Simulation summary

When Ni3Ti-type TiPd3 is calculated with WC, the density of states within about 0.4 eV of the Fermi level is 0.513 states/eV per atom.
We ran PBEsol on a neutral Ba interstitial in Ba2Pt6BSb in R-3m (30-atom cell) and found that its density of states within about 0.4 eV of the Fermi level is 0.389 states/eV per atom.
When a neutral vacant Au site (13-fold site) in Au4CuGa2 in #55 (28 atoms/cell) is calculated with r2SCAN, the density of states within about 0.4 eV of the Fermi level is 0.302 states/eV per atom.
When a neutral vacant Sc site in Sc2HfPt9 in #123 (24 atoms/cell) is calculated with LDA, the density of states within about 0.4 eV of the Fermi level is 0.705 states/eV per atom.
When Zn at the Fe position in FeAl2 in #123 (1-in-8 replacement) is calculated with PBEsol, the density of states within about 0.4 eV of the Fermi level is 0.535 states/eV per atom, the spin polarisation near the Fermi level is -16.73 %, the net spin moment of the cell is 2.476 μB and the largest spin moment on one atom is 0.931 μB.
When Au at the Pd position (site 3 of 4) in WPd9Zn2 in #123 (2.78% Au substitution) is calculated with r2SCAN+SOC, the density of states within about 0.4 eV of the Fermi level is 0.601 states/eV per atom.
We ran r2SCAN on a neutral B interstitial in Ti2Ni9Sb in #123 (48 atoms/cell) and found that its density of states within about 0.4 eV of the Fermi level is 0.478 states/eV per atom.
We ran HSE06 on Ca at the La position in La3TiBi5 in #193 (1-in-12 replacement) and found that its density of states within about 0.4 eV of the Fermi level is 0.273 states/eV per atom.
When HfZnGa2 in #123 is calculated with r2SCAN, the density of states within about 0.4 eV of the Fermi level is 0.246 states/eV per atom.
We ran r2SCAN+rVV10 on Co at the Ni position in Ti2Ni2Zn3 in #166 (1-in-8 replacement) and found that its density of states within about 0.4 eV of the Fermi level is 0.450 states/eV per atom.
We ran r2SCAN+rVV10 on Co7Ge in Pmm2 and found that its density of states within about 0.4 eV of the Fermi level is 0.800 states/eV per atom, its spin polarisation near the Fermi level is -63.21 % and its largest spin moment on one atom is 1.905 μB.
We ran mBEEF on a neutral vacant Ir site (site 1 of 2) in Ti4MoIr3 in #139 (32 atoms/cell) and found that its density of states within about 0.4 eV of the Fermi level is 0.536 states/eV per atom.
When a neutral vacant Ga site (site 4 of 5) in SrAg3Ga9 in #2 (26 atoms/cell) is calculated with LDA (remark: doubtful: a label or description may not fit the structure that was computed), the density of states within about 0.4 eV of the Fermi level is 0.331 states/eV per atom.
We ran r2SCAN on a neutral vacant Ni site in CaNi2Ga in #194 (32 atoms/cell) and found that its density of states within about 0.4 eV of the Fermi level is 0.585 states/eV per atom.
We ran PBEsol+SOC on TiTaMoRu in #216 and found that its density of states within about 0.4 eV of the Fermi level is 0.657 states/eV per atom.
We ran SOGGA on Sn at the Al position in UPtAl in #189 (1-in-9 replacement) and found that its density of states within about 0.4 eV of the Fermi level is 1.826 states/eV per atom, its spin polarisation near the Fermi level is 66.41 %, its net spin moment of the cell is 18.17 μB and its largest spin moment on one atom is 1.947 μB.
When W4Ag in I4/m is calculated with LDA, the density of states within about 0.4 eV of the Fermi level is 0.799 states/eV per atom.
When a neutral Sb vacancy (5-fold site) in BaAgCuSb2 in P4/nmm (30-atom cell) is calculated with r2SCAN, the density of states within about 0.4 eV of the Fermi level is 0.341 states/eV per atom.
We ran HSEsol on a neutral vacant Ag site (site 3 of 5) in Ag12InSn3 in #123 (32 atoms/cell) and found that its density of states within about 0.4 eV of the Fermi level is 0.294 states/eV per atom.
We ran PBEsol on filled skutterudite CaFe4Sb12 and found that its density of states within about 0.4 eV of the Fermi level is 0.708 states/eV per atom, its spin polarisation near the Fermi level is -44.80 % and its largest spin moment on one atom is 0.542 μB.
When V2Cu in #69 is calculated with PBEsol, the density of states within about 0.4 eV of the Fermi level is 0.863 states/eV per atom.
We ran HSE06 on Ba2Pd4ZnAs3 in #115 and found that its density of states within about 0.4 eV of the Fermi level is 0.378 states/eV per atom.
We ran OFR2 on Fe3Ge in #221 and found that its density of states within about 0.4 eV of the Fermi level is 0.683 states/eV per atom, its spin polarisation near the Fermi level is -18.67 % and its largest spin moment on one atom is 2.392 μB. In the lab, it shows an ordered moment of 2.2 μB (for Fe, magnetization and Mossbauer spectroscopy).
We ran HSE06 on La at the Ba position in Ba2PdCuAl6 in #166 (1-in-8 replacement) and found that its density of states within about 0.4 eV of the Fermi level is 0.256 states/eV per atom.
When a neutral vacant O site (site 2 of 3) in Ca2Cr3O8 in #12 (26 atoms/cell) is calculated with PBEsol, the density of states within about 0.4 eV of the Fermi level is 0.443 states/eV per atom, the spin polarisation near the Fermi level is 99.77 %, the net spin moment of the cell is 14 μB and the largest spin moment on one atom is 2.050 μB.
When Zn substituting for Ru in RuB in P-6m2 (12.5% Zn) is calculated with PBEsol, the density of states within about 0.4 eV of the Fermi level is 0.246 states/eV per atom.
When CaCu4As2 in #166 is calculated with GAM, the density of states within about 0.4 eV of the Fermi level is 0.221 states/eV per atom.
We ran LDA on Cr4SnS8 in F-43m and found that its density of states within about 0.4 eV of the Fermi level is 0.322 states/eV per atom, its spin polarisation near the Fermi level is 73.46 % and its largest spin moment on one atom is 2.806 μB.
When Al at the Pt position in Zr4PtAg in #123 (1-in-4 replacement) is calculated with HSE06, the density of states within about 0.4 eV of the Fermi level is 0.453 states/eV per atom.
We ran r2SCAN on Cd at the Mg position in CaMg2Y3 in #123 (1-in-8 replacement) and found that its density of states within about 0.4 eV of the Fermi level is 1.068 states/eV per atom.
We ran HSE06 on rock-salt YTe and found that its density of states within about 0.4 eV of the Fermi level is 0.582 states/eV per atom, its shear modulus (Hill average) is 20.09 GPa, its Young's modulus (Hill average) is 54.80 GPa, its elastic constant C11 is 171.0 GPa, its elastic constant C12 is 15.39 GPa and its elastic constant C44 is 4.10 GPa.
When Al at the Nb position in NbO in #221 (1-in-12 replacement) is calculated with r2SCAN, the density of states within about 0.4 eV of the Fermi level is 0.317 states/eV per atom.